DFT results

[r2SCAN] Li₂TlAsI₆ [R3̄, #148], -1% uniaxial strain along [0001] (remark: without LO-TO splitting): highest zone-center phonon = 235 cm⁻¹
[r2SCAN] AgCu₅ [P4/mmm, #123], +1.5% uniaxial strain along [110] (remark: without LO-TO splitting): highest zone-center phonon = 246 cm⁻¹
[PBEsol] ZrNbV4 [F-43m], -0.5% uniaxial strain along [111] (remark: without LO-TO splitting): highest zone-center phonon = 311 cm⁻¹
[PBEsol] Zn₂PbSiSbP₃ [P1, #1] (remark: without LO-TO splitting): highest zone-center phonon = 440 cm⁻¹
[r2SCAN] ordered Hg₀.₅Zn₀.₅Se₀.₇₅Te₀.₂₅ [Cm, #8], -2.4% biaxial strain in the (001) plane (remark: without LO-TO splitting): highest zone-center phonon = 219 cm⁻¹
[MACE-MPA-0 (machine-learned potential)] LiO₂Cl [C2/c, #15] (remark: without LO-TO splitting): highest zone-center phonon = 796 cm⁻¹
[GAM] HfRh₂Ni [P4/mmm, #123] (remark: without LO-TO splitting): highest zone-center phonon = 231 cm⁻¹
[r2SCAN] D022-Mn3Ga [I4/mmm], +2% uniaxial strain along [001], other dimensions held (remark: without LO-TO splitting): highest zone-center phonon = 253 cm⁻¹
[r2SCAN] SrO2 [Cmcm] (remark: without LO-TO splitting): highest zone-center phonon = 888 cm⁻¹; vs experimental value: SrO2 (I4/mmm): highest zone-centre phonon 865 cm⁻¹ (powder, Raman)
[PBEsol] CdZnGeSe₄ [I4̄, #82], +2.4% uniaxial strain along [100] (remark: without LO-TO splitting): highest zone-center phonon = 274 cm⁻¹
[SevenNet-0 (machine-learned potential)] K₃RbCdAs₂ [R3m, #160] (remark: without LO-TO splitting): highest zone-center phonon = 241 cm⁻¹
[PBEsol] Ta₃Pt₄Cu [Pmmm, #47], on the lattice of Ta3Ru4Cu (remark: without LO-TO splitting): highest zone-center phonon = 255 cm⁻¹
[r2SCAN] SrBi₂TiO₆ [R3, #146], at 4 GPa (remark: without LO-TO splitting): highest zone-center phonon = 654 cm⁻¹
[r2SCAN] InAl₆P₆As [R3m, #160] (remark: without LO-TO splitting): highest zone-center phonon = 483 cm⁻¹
[r2SCAN] Zr₆Cr₃Ir₂Pt [Cmmm, #65] (remark: without LO-TO splitting): highest zone-center phonon = 226 cm⁻¹
[PET-OMat-S (machine-learned potential)] Na₂CuSbS₄ [I4̄2m, #121] (remark: without LO-TO splitting): highest zone-center phonon = 335 cm⁻¹
[r2SCAN] rock-salt strontium monoxide (remark: without LO-TO splitting): highest zone-center phonon = 217 cm⁻¹; vs experimental value: highest zone-centre phonon 224 cm⁻¹
[LDA] NiAs-type magnesium telluride, +4.5% shear strain between [1-100] and [11-20] (remark: without LO-TO splitting): highest zone-center phonon = 311 cm⁻¹
[MACE-MPA-0 (machine-learned potential)] IrGaS [Pmn2₁, #31] (remark: without LO-TO splitting): highest zone-center phonon = 304 cm⁻¹
[HSE06] In3SbSe2 [Immm], at 0.5 GPa (remark: without LO-TO splitting): highest zone-center phonon = 164 cm⁻¹
[r2SCAN] zirconium(IV) molybdate [Pmn2₁, #31] (remark: without LO-TO splitting): highest zone-center phonon = 1015 cm⁻¹
[PET-OMAD-S (machine-learned potential)] Sc₄SiSe₃ [I4/mmm, #139], +2% uniaxial strain along [100], other dimensions held (remark: without LO-TO splitting): highest zone-center phonon = 364 cm⁻¹
[PET-OMAD-S (machine-learned potential)] ordered CsKCdTe₁.₅Se₀.₅ [C2, #5] (remark: without LO-TO splitting): highest zone-center phonon = 227 cm⁻¹
[PET-OMat-S (machine-learned potential)] Ga5PSb4 [R3m] (remark: without LO-TO splitting): highest zone-center phonon = 325 cm⁻¹
[SevenNet-0 (machine-learned potential)] Sr₂PdGa₃ [P6̄m2, #187] (remark: without LO-TO splitting): highest zone-center phonon = 182 cm⁻¹
[r2SCAN] RbK₂LaBr₆ [R3, #146], -0.5% biaxial strain in the (0001) plane (remark: without LO-TO splitting): highest zone-center phonon = 159 cm⁻¹
[PBEsol] CaAu₂GaAl [I4̄m2, #119] (remark: without LO-TO splitting): highest zone-center phonon = 257 cm⁻¹
[PBEsol] NiWO4 [P2/c] (remark: not the ground state; without LO-TO splitting): highest zone-center phonon = 829 cm⁻¹; vs experimental value: highest zone-centre phonon 887 cm⁻¹ (powder, Raman scattering)
[rev-vdW-DF2] beta-gallium monosulfide [P6₃/mmc, #194] (remark: without LO-TO splitting): highest zone-center phonon = 354 cm⁻¹; vs experimental value: highest zone-centre phonon 360 cm⁻¹ (hexagonal layered, 300 K, Raman spectroscopy)
[AM05] SrCaNI [P3̄m1, #164] (remark: without LO-TO splitting): highest zone-center phonon = 438 cm⁻¹
[r2SCAN] Mo2Ru4AgAl [R-3m], -3.6% uniaxial strain along [0001] (remark: without LO-TO splitting): highest zone-center phonon = 403 cm⁻¹
[AM05] ordered NaBr₀.₅Cl₀.₅ [Cmmm, #65] (remark: without LO-TO splitting): highest zone-center phonon = 197 cm⁻¹